C₄H₆Cl₁₀Si₄ (P-1, no. 2), at p = 8 GPa by rVV10 => lowest zone-center optical phonon frequency (negative if imaginary) 89.73 cm^-1
BaYMn4P4 (P4/mmm), at 3 GPa by HSE06 hybrid DFT (remark: doubtful) => bulk modulus 72 GPa
TiHf₂N (Cmmm, no. 65) by HSE06 hybrid DFT => mean density of states in a window of roughly ±0.2 eV centred on E_F 0.392 states/eV per atom, avg. Fermi velocity v_F 4.443 10⁵ m/s
NiPdCo₄ (P-6m2, no. 187) by MACE-MPA-0 (machine-learned potential) => volume 11.8 Å³ per atom
ordered Si₀.₅Ge₀.₅ (P-6m2, no. 187), biaxial ε_∥ = +1.5%, (10-10) plane by GFN1-xTB (tight binding) (remark: without LO-TO splitting) => highest phonon wavenumber at q = 0 (without LO–TO splitting) 346 cm^-1 [experiment: Si0.5Ge0.5 (diamond-type random alloy, Fd-3m): highest zone-centre phonon 490 cm⁻¹ (film, 300 K, Raman scattering)]
ZrSnBr₆ (C2/m, no. 12) by PET-OMat-S+D3(BJ) (machine-learned potential) => bulk modulus 17 GPa
Ir4AgCu (Amm2), +2.4% uniaxial strain along [010], other dimensions held by MACE-MPA-0 (machine-learned potential) => energy relative to the unstrained structure 6.041 meV per atom, longitudinal stress in uniaxial tension (+) or compression (−) 5.127 GPa
COSe (R3m, no. 160), at the lattice parameters of COS by G0W0+BSE => binding energy E_b of the lowest-energy direct exciton 3.294 eV, lowest optically allowed excitonic transition energy 6.705 eV, 589 nm refractive index with excitonic contributions included 1.688
Ga₂Al₆P₆BiSb (Cm, no. 8), at p = 1.5 GPa by r2SCAN meta-GGA => longest P bond length in the first coordination shell 2.405 Å, dilatation ΔV/V -1.900 %
Cu₇MgS₅Se₃ (P3m1, no. 156), biaxial ε_∥ = +1%, (0001) plane by HSE06 hybrid DFT => computed band gap 0.00 eV
CF2OS (P21/c), -2.25% biaxial strain in the (010) plane by rVV10 => electron effective mass 3.30 mₑ
CmO₂ (Fm-3m, no. 225), biaxial ε_∥ = -0.5%, (111) plane by EV93 => max. atomic spin moment m_s 6.291 Bohr magnetons
AlCuS₂ (P1, no. 1) by HSE06 hybrid DFT => computed band gap 2.00 eV [experiment: AlCuS2 (I-42d): band gap 3.46 eV]
Cu₃Co₃Fe₂ (P-4m2, no. 115), uniaxial strain ε = -1% along [110] by PET-OMat-S (machine-learned potential) => energy relative to the unstrained structure 0.705 meV per atom, longitudinal stress in uniaxial tension (+) or compression (−) -1.996 GPa
Be₂KBO₃Cl₂ (R32, no. 155) by DFT (PBEsol) => formation energy from the elements -2.39 eV atom⁻¹
Au₇PdNi (P-31m, no. 162) by DFT-LDA (remark: doubtful: it includes the strain energy of another functional's geometry) => formation energy from the elements 0.04 eV atom⁻¹
In₂CaSiO₆ (Cc, no. 9) by r2SCAN meta-GGA => electron effective mass 0.37 mₑ
ordered W₀.₅Mo₀.₅S₃ (P3m1, no. 156) by r2SCAN meta-GGA => theoretical density 3.567 g cm⁻³, average distance from each atom to its closest neighbor 2.157 Å, unit-cell parameter a 6.652 Å, lattice parameter c 17.20 Å, mean first-shell distance at the S site 2.157 Å
Pb₅S₂Se₂Te (C2/m, no. 12), [010] axis strained by -2.25%, remaining dimensions unchanged by HSE06 hybrid DFT => computed band gap 0.73 eV
C₇Cl₅N (Pc, no. 7) by HISS => computed band gap 4.39 eV
CH8N4O4S (P-1), at 1 GPa by r2SCAN+D3(BJ) => volume 8.1 Å³ per atom
In₂Zn₂MgSr (P-3m1, no. 164) by PET-OMat-S (machine-learned potential) => formation energy from the elements -0.23 eV atom⁻¹
ZnS2C2Se6F6 (R-3), at 2 GPa by r2SCAN+D3(BJ) => unit-cell parameter a 5.977 Å, lattice parameter c 29.18 Å, theoretical density 4.090 g cm⁻³, average distance from each atom to its closest neighbor 1.895 Å, min. S–1NN distance 1.829 Å, longest S bond length in the first coordination shell 1.829 Å
HfBaAs₂O₈ (C2/m, no. 12) by mBEEF => volume 16.2 Å³ per atom